DFT results

Formula & Space group & experiment & Theory & Remark & Result \\
\hline
Co2AlGe2 & P-4c2 & - & r2SCAN+rVV10 & - & maximum local moment m$_{max}$ 0.60 μ_B; magnetic polarization J 0.17 T; magnitude of the spin polarization at the Fermi level 93 %; energetic preference for ferromagnetism over the lowest-lying alternative ordering 26 meV per magnetic atom \\
AlTi2O4 & Fd-3m & - & r²SCAN & - & maximum local moment m$_{max}$ 0.69 μ_B; magnetic polarization J 0.00 T; magnitude of the spin polarization at the Fermi level 0.00 %; energetic preference for ferromagnetism over the lowest-lying alternative ordering -40 meV per magnetic atom \\
calcium chromium ruthenium oxide (Ca2CrRuO6) & P2_1/c & - & r2SCAN+U & - & maximum local moment m$_{max}$ 2.27 μ_B; magnetic polarization J 0.00 T; energetic preference for ferromagnetism over the lowest-lying alternative ordering -157 meV per magnetic atom \\
BiTiSe2 & R-3m & - & r2SCAN+rVV10 & the magnetic order is undecided & maximum local moment m$_{max}$ 0.17 μ_B; magnetic polarization J 0.00 T; magnitude of the spin polarization at the Fermi level 0.00 %; energetic preference for ferromagnetism over the lowest-lying alternative ordering -1 meV per magnetic atom \\
Zr$_{4}$Mg$_{3}$Y & No. 99 & - & r²SCAN & the magnetic order is undecided & maximum local moment m$_{max}$ 0.29 μ_B; magnetic polarization J 0.11 T; magnitude of the spin polarization at the Fermi level 10 %; energetic preference for ferromagnetism over the lowest-lying alternative ordering -0.1 meV per magnetic atom \\
L10 PdNi & No. 123 & - & r²SCAN & - & maximum local moment m$_{max}$ 0.97 μ_B; magnetic polarization J 0.55 T; magnitude of the spin polarization at the Fermi level 80 %; energetic preference for ferromagnetism over the lowest-lying alternative ordering 58 meV per magnetic atom \\
Ni$_{2}$FeMnB$_{4}$ & No. 6 & - & r²SCAN & - & maximum local moment m$_{max}$ 2.13 μ_B; magnetic polarization J 0.00 T; magnitude of the spin polarization at the Fermi level 0.00 %; energetic preference for ferromagnetism over the lowest-lying alternative ordering -10 meV per magnetic atom \\
CrMnSi4 & Cmmm & - & r²SCAN & - & maximum local moment m$_{max}$ 1.17 μ_B; magnetic polarization J 0.00 T; magnitude of the spin polarization at the Fermi level 0.00 %; energetic preference for ferromagnetism over the lowest-lying alternative ordering -11 meV per magnetic atom \\
V$_{3}$B$_{2}$O$_{6}$ & No. 58 & - & r2SCAN+U & - & maximum local moment m$_{max}$ 2.25 μ_B; magnetic polarization J 0.00 T; energetic preference for ferromagnetism over the lowest-lying alternative ordering -78 meV per magnetic atom \\
LiScMg6Ti2C & P3m1 & - & r²SCAN & the magnetic order is undecided & maximum local moment m$_{max}$ 0.09 μ_B; magnetic polarization J 0.01 T; magnitude of the spin polarization at the Fermi level 3 % \\
NiCoFe$_{2}$ & No. 123 & - & r²SCAN & - & maximum local moment m$_{max}$ 3.11 μ_B; magnetic polarization J 2.21 T; magnitude of the spin polarization at the Fermi level 75 %; energetic preference for ferromagnetism over the lowest-lying alternative ordering 45 meV per magnetic atom \\
Li2Ba3Fe4As6 & C2/m & - & r²SCAN & - & maximum local moment m$_{max}$ 3.22 μ_B; magnetic polarization J 0.00 T; energetic preference for ferromagnetism over the lowest-lying alternative ordering -334 meV per magnetic atom \\
manganotapiolite (Ta$_{2}$MnO$_{6}$) & - & - & r2SCAN+U & - & maximum local moment m$_{max}$ 4.20 μ_B; magnetic polarization J 0.00 T; energetic preference for ferromagnetism over the lowest-lying alternative ordering -5 meV per magnetic atom \\
LaTiS3 & Pnma & - & r²SCAN & - & maximum local moment m$_{max}$ 0.68 μ_B; magnetic polarization J 0.00 T; energetic preference for ferromagnetism over the lowest-lying alternative ordering -13 meV per magnetic atom \\
alpha-CoSO$_{4}$ & - & ordered moment = 3.3 μB (CrVO4 type, for Co) & r2SCAN+U & - & maximum local moment m$_{max}$ 2.62 μ_B; magnetic polarization J 0.00 T; energetic preference for ferromagnetism over the lowest-lying alternative ordering -7 meV per magnetic atom \\
wolframite-type VFeO$_{4}$ & No. 13 & VFeO4 (P-1): ordered moment = 4.51 μB (for Fe, the largest of three sites, along the ellipse's major axis, at 2 K, by neutron diffraction) & r2SCAN+U & - & maximum local moment m$_{max}$ 3.90 μ_B; magnetic polarization J 0.00 T; energetic preference for ferromagnetism over the lowest-lying alternative ordering -28 meV per magnetic atom \\
MnNaTe$_{2}$ & No. 166 & - & r²SCAN & - & maximum local moment m$_{max}$ 4.17 μ_B; magnetic polarization J 0.43 T; magnitude of the spin polarization at the Fermi level 97 %; energetic preference for ferromagnetism over the lowest-lying alternative ordering 18 meV per magnetic atom \\
Al$_{2}$YbBa$_{2}$O$_{6}$ & No. 166 & - & r²SCAN & the magnetic order is undecided & maximum local moment m$_{max}$ 0.18 μ_B; magnetic polarization J 0.00 T; energetic preference for ferromagnetism over the lowest-lying alternative ordering 2 meV per magnetic atom \\
Sc6N7 & P-3m1 & - & r²SCAN & - & maximum local moment m$_{max}$ 0.21 μ_B; magnetic polarization J 0.00 T; magnitude of the spin polarization at the Fermi level 0.00 %; energetic preference for ferromagnetism over the lowest-lying alternative ordering -4 meV per magnetic atom \\
V$_{2}$BiGdO$_{8}$ & No. 119 & - & r²SCAN & the magnetic order is undecided & maximum local moment m$_{max}$ 6.88 μ_B; magnetic polarization J 0.48 T; energetic preference for ferromagnetism over the lowest-lying alternative ordering 0.0 meV per magnetic atom \\
Nb3V3O8 & P2/m & - & r2SCAN+U & - & maximum local moment m$_{max}$ 2.22 μ_B; magnetic polarization J 0.00 T; energetic preference for ferromagnetism over the lowest-lying alternative ordering -85 meV per magnetic atom \\
BiSnRa$_{4}$ & No. 123 & - & r²SCAN & - & maximum local moment m$_{max}$ 0.04 μ_B; magnetic polarization J 0.03 T; magnitude of the spin polarization at the Fermi level 79 % \\
Ca11Fe2N10 & Cm & - & r²SCAN & the magnetic order is undecided & maximum local moment m$_{max}$ 1.47 μ_B; magnetic polarization J 0.00 T; energetic preference for ferromagnetism over the lowest-lying alternative ordering -1 meV per magnetic atom \\
LuGdO$_{3}$ & No. 32 & - & r²SCAN & the magnetic order is undecided & maximum local moment m$_{max}$ 6.85 μ_B; magnetic polarization J 0.00 T; energetic preference for ferromagnetism over the lowest-lying alternative ordering -2 meV per magnetic atom \\
Nb$_{2}$AlGdO$_{6}$ & No. 46 & - & r²SCAN & - & maximum local moment m$_{max}$ 6.82 μ_B; magnetic polarization J 0.00 T; energetic preference for ferromagnetism over the lowest-lying alternative ordering -1 meV per magnetic atom \\
Al$_{10}$Fe$_{21}$Ta$_{9}$ & No. 123 & - & r²SCAN & the magnetic order is undecided & maximum local moment m$_{max}$ 2.69 μ_B; magnetic polarization J 0.20 T; magnitude of the spin polarization at the Fermi level 41 %; energetic preference for ferromagnetism over the lowest-lying alternative ordering 0.0 meV per magnetic atom \\
MoTlF$_{4}$ & No. 14 & - & r²SCAN & - & maximum local moment m$_{max}$ 1.18 μ_B; magnetic polarization J 0.00 T; energetic preference for ferromagnetism over the lowest-lying alternative ordering -147 meV per magnetic atom \\
Sr$_{2}$C$_{12}$HF & No. 156 & - & r²SCAN & the magnetic order is undecided & maximum local moment m$_{max}$ 0.06 μ_B; magnetic polarization J 0.05 T; magnitude of the spin polarization at the Fermi level 14 % \\
V$_{4}$Nb$_{5}$O$_{12}$ & No. 6 & - & r2SCAN+U & - & maximum local moment m$_{max}$ 2.20 μ_B; magnetic polarization J 0.00 T; energetic preference for ferromagnetism over the lowest-lying alternative ordering -142 meV per magnetic atom \\
L12-ordered Ni$_{3}$Co & - & Co0.25Ni0.75 (alloy, Fm-3m): saturation moment per atom = 0.89 μB; Ni3Co (Fm-3m): ordered moment = 1.9 μB (for Co, neutron diffraction) & r²SCAN & - & maximum local moment m$_{max}$ 2.02 μ_B; magnetic polarization J 1.16 T; magnitude of the spin polarization at the Fermi level 83 %; energetic preference for ferromagnetism over the lowest-lying alternative ordering 74 meV per magnetic atom \\
NbZrMnK$_{5}$O$_{5}$F$_{6}$ & No. 113 & - & r2SCAN+U+rVV10 & - & maximum local moment m$_{max}$ 4.18 μ_B; magnetic polarization J 0.00 T; energetic preference for ferromagnetism over the lowest-lying alternative ordering -25 meV per magnetic atom \\
Co$_{3}$ZnS$_{4}$ & No. 115 & - & r²SCAN & - & maximum local moment m$_{max}$ 2.21 μ_B; magnetic polarization J 0.00 T; energetic preference for ferromagnetism over the lowest-lying alternative ordering -187 meV per magnetic atom \\